Task: estimate the DFT-r2SCAN result for orthorhombic TiPdSi₂ (Pmmm, no. 47).
Answer: density of states within about 0.2 eV of the Fermi level 0.453 states/eV per atom and mean Fermi velocity 4.898 10⁵ m/s

Q: What does DFT (LDA) give for CuSe (P4/nmm) (remark: doubtful: it includes the strain energy of another functional's geometry)?
A: The energy relative to the P63/mmc structure is 11.18 meV/atom.

Task: estimate the PBE+D3(BJ) result for Bi3SbSeTe5 (Pm) (-1.6% uniaxial strain along [100]) (remark: doubtful: the gap is so narrow that the bands may be inverted).
Answer: electron effective mass 0.13 electron masses

Q: What does DFT-r2SCAN give for ZnCdIn4Se8 (C2)?
A: The lattice constant a is 8.246 Å, the lattice constant b is 11.69 Å, the lattice constant c is 8.256 Å, the density is 5.297 g/cm³, the mean distance to the nearest neighbour is 2.563 Å and the β of the conventional cell is 90.01 °.

Task: estimate the DFT (LDA) result for PtNi (R-3m).
Answer: density of states within about 0.2 eV of the Fermi level 1.586 states/eV per atom, mean Fermi velocity 3.248 10⁵ m/s, spin polarisation near the Fermi level -53.50 % and largest spin moment on one atom 0.694 μB
As measured, Ni0.5Pt0.5 (alloy, Fm-3m) has an ordered moment of 0.28 μB (for Ni, magnetic diffuse neutron scattering).

Task: estimate the DFT-PBEsol result for cubic perovskite BaMoO₃ (Pm-3m, no. 221) (at p = 4 GPa) (remark: without LO-TO splitting).
Answer: highest zone-center phonon 592 cm⁻¹

Task: estimate the rev-vdW-DF2 result for orthorhombic Sn₂SSe (Pmn2₁, no. 31).
Answer: volume 25.9 Å³ per atom

Task: estimate the DFT-PBE result for CoAl (R-3m) (+0.5% biaxial strain in the (0001) plane).
Answer: strain normal to the (0001) plane -0.227 %

Q: What does AM05 give for trigonal sulfur (P3₂21, no. 154) (remark: doubtful: it relaxed to a cell whose proportions differ from the given one's by over 8%)?
A: The lowest optical phonon at the zone centre (negative if imaginary) is 73.28 cm⁻¹.

Q: What does DFT-PBEsol give for cubic Cu₃Co (Fm-3m, no. 225) (remark: not the ground state)?
A: The volume is 11.2 Å³ per atom.

Task: estimate the DFT-r2SCAN result for tetragonal NaBaZrBiO₆ (P4/nmm, no. 129) (-1.5% [110] uniaxial strain).
Answer: energy relative to the unstrained cell 3.057 meV/atom and uniaxial stress, positive in tension -4.356 GPa

Task: estimate the DFT-r2SCAN result for RbCaF3 (Pm-3m) (remark: without LO-TO splitting).
Answer: highest zone-center phonon 432 cm⁻¹

Task: estimate the PBE0 result for GeSiO4 (P312).
Answer: computed band gap 7.03 eV

Task: estimate the DFT-PBEsol result for monoclinic titanium orthosilicate (P2, no. 3) (-1.5% biaxial strain parallel to (001)).
Answer: lattice constant a 5.728 Å, lattice constant b 5.249 Å, lattice constant c 9.266 Å, density 2.503 g/cm³, mean distance to the nearest neighbour 1.677 Å and shortest distance from O to its first shell of neighbours 1.626 Å

Task: estimate the DFT-PBE result for rhombohedral K₂TaNbO₆ (R3m, no. 160) ((11-20) plane strained biaxially by -4.5%, remaining dimensions unchanged).
Answer: energy relative to the unstrained cell 67.85 meV/atom and mean in-plane stress, positive in tension -21.29 GPa

Task: estimate the DFT (LDA) result for Zn5S2Se2Te (Imm2).
Answer: electron effective mass 0.11 electron masses

Q: What does MACE-MPA-0 (machine-learned potential) give for monoclinic WMo₂GeSi₅ (Cm, no. 8)?
A: The formation energy is -0.39 eV per atom.

Q: What does DFT-PBE give for cubic TaNb (Pm-3m, no. 221)?
A: The lattice constant a is 3.313 Å, the density is 12.51 g/cm³ and the mean distance to the nearest neighbour is 2.869 Å.

Task: estimate the DFT-PBEsol result for rhombohedral Sb₂TeSe (R-3m, no. 166) (remark: doubtful).
Answer: mean Fermi velocity 10.45 10⁵ m/s

Q: What does DFT-PBEsol give for ZnAuInO4 (R3m)?
A: The volume is 12.9 Å³ per atom.

Q: What does PBE+D3(BJ) give for tetragonal ZnCdAl (P4mm, no. 99) (uniaxial strain ∥ [110]: -3%, transverse dimensions constant)?
A: The density of states within about 0.2 eV of the Fermi level is 0.274 states/eV per atom, the mean Fermi velocity is 10.32 10⁵ m/s, the energy relative to the unstrained cell is 6.323 meV/atom and the uniaxial stress, positive in tension is -3.878 GPa.

Task: estimate the DFT-PBEsol result for tetragonal SrCaTi₂O₆ (I-42m, no. 121) (at p = 4 GPa).
Answer: lattice constant a 5.357 Å, lattice constant c 7.759 Å, density 4.765 g/cm³, mean distance to the nearest neighbour 2.040 Å, shortest distance from O to its first shell of neighbours 1.933 Å and longest distance from O to its first shell of neighbours 1.940 Å

Task: estimate the DFT (LDA) result for rhombohedral InFe₃O₆ (R3, no. 146) (-1.5% biaxial strain parallel to (0001)).
Answer: computed band gap 0.26 eV

Task: estimate the rev-vdW-DF2 result for trigonal ZrSnSSe₃ (P3m1, no. 156).
Answer: volume 25.1 Å³ per atom